{"formula": "chalcostibite CuSbS2", "sg": "Pnma", "case": "+0.5% uniaxial strain along [001]", "xc": "GGA-PBEsol", "volume [Å^3/atom]": 20.0, "observed": "unstrained CuSbS2 (Pnma): volume = 20.70 Å³/atom (diffraction)"}
{"formula": "VWSe2Te2", "sg": "P3m1", "xc": "r2SCAN+rVV10", "volume [Å^3/atom]": 23.1}
{"formula": "Zr4AlC2As", "sg": "P-6m2", "xc": "r2SCAN+SOC", "volume [Å^3/atom]": 17.0}
{"formula": "CrB-type yttrium monosilicide", "xc": "r²SCAN", "volume [Å^3/atom]": 21.7}
{"formula": "Cs2MgH4", "sg": "I4/mmm", "xc": "r2SCAN-L", "volume [Å^3/atom]": 19.1, "observed": "Cs2MgH4 (Pnma): volume = 23.59 Å³/atom (diffraction)"}
{"formula": "LuGaCO", "sg": "R-3m", "xc": "HSE", "volume [Å^3/atom]": 13.1}
{"formula": "Ba2SbZnN", "sg": "P4/mmm", "xc": "DFT-LDA", "volume [Å^3/atom]": 26.7}
{"formula": "La2GaFeO6", "sg": "R-3", "xc": "PBE0", "remark": "not the ground state", "volume [Å^3/atom]": 11.9}
{"formula": "ScNbV4", "sg": "F-43m", "xc": "GGA-PBEsol", "volume [Å^3/atom]": 15.2}
{"formula": "MgAuZn2", "sg": "I4/mmm", "xc": "DFT-LDA", "volume [Å^3/atom]": 14.9}
{"formula": "CoGa2Al6", "sg": "P-62m", "xc": "r²SCAN", "volume [Å^3/atom]": 15.6}
{"formula": "MgZr2Rh", "sg": "P4mm", "case": "P = 3 GPa", "xc": "HSE", "volume [Å^3/atom]": 19.0}
{"formula": "InAu2Bi", "sg": "Pm", "case": "at 8 GPa", "xc": "r²SCAN", "volume [Å^3/atom]": 21.2}
{"formula": "Hf2MoSiC4", "sg": "P3m1", "case": "+2.25% [1-100] uniaxial strain", "xc": "optB88-vdW", "volume [Å^3/atom]": 13.9}
{"formula": "CdHg3ZnTe5", "sg": "R3m", "xc": "DFT-LDA", "volume [Å^3/atom]": 32.5}
{"formula": "antifluorite rubidium sulphide", "xc": "r²SCAN", "volume [Å^3/atom]": 39.2, "observed": "volume = 37.31 Å³/atom (diffraction)"}
{"formula": "MgZn3Si4O12", "sg": "C2", "xc": "SevenNet-0 (machine-learned potential)", "volume [Å^3/atom]": 14.4}
{"formula": "Zr2AlC", "sg": "R-3m", "xc": "PET-MAD-S 1.6 (machine-learned potential)", "volume [Å^3/atom]": 17.3}
{"formula": "ZnGePAs", "sg": "R3m", "case": "at 1 GPa", "xc": "DFT-LDA", "volume [Å^3/atom]": 20.3}
{"formula": "Y2LuAlO", "sg": "P4/mmm", "case": "P = 5 GPa", "xc": "HSE", "volume [Å^3/atom]": 19.5}
{"formula": "Ca4Ga2Al", "sg": "R-3m", "xc": "r2SCAN-L", "volume [Å^3/atom]": 27.3}
{"formula": "GaB4P5", "sg": "R3m", "xc": "DFT-LDA", "volume [Å^3/atom]": 12.7}
{"formula": "Ga2SnTe", "sg": "I-42d", "xc": "revTPSS", "volume [Å^3/atom]": 29.9}
{"formula": "Au3AgZn4", "sg": "R-3m", "case": "P = 20 GPa", "xc": "r²SCAN", "volume [Å^3/atom]": 13.9}
{"formula": "vanadium monosulfide", "sg": "Pnma", "xc": "AM05", "volume [Å^3/atom]": 12.9, "observed": "volume = 14.11 Å³/atom (diffraction)"}
{"formula": "Ga4NAs2Sb", "sg": "I-4", "xc": "GGA-PBEsol", "volume [Å^3/atom]": 20.5}
{"formula": "RuAsP", "sg": "Pmn2_1", "xc": "r²SCAN", "volume [Å^3/atom]": 15.7}
{"formula": "Al6P5As", "sg": "P-4m2", "case": "-0.8% [001] uniaxial strain", "xc": "GGA-PBEsol", "volume [Å^3/atom]": 20.8}
{"formula": "SrLi2GeS2Se2", "sg": "C2", "case": "(001) plane strained biaxially by +2%", "xc": "MS0", "volume [Å^3/atom]": 23.4}
{"formula": "Mg4S2SeTe", "sg": "Amm2", "xc": "WC", "volume [Å^3/atom]": 25.9}
{"formula": "TiSn3S5Se3", "sg": "P3m1", "xc": "rVV10", "volume [Å^3/atom]": 24.0}
{"formula": "double perovskite Ba2ScSbO6", "xc": "PBE0-1/3", "volume [Å^3/atom]": 13.7}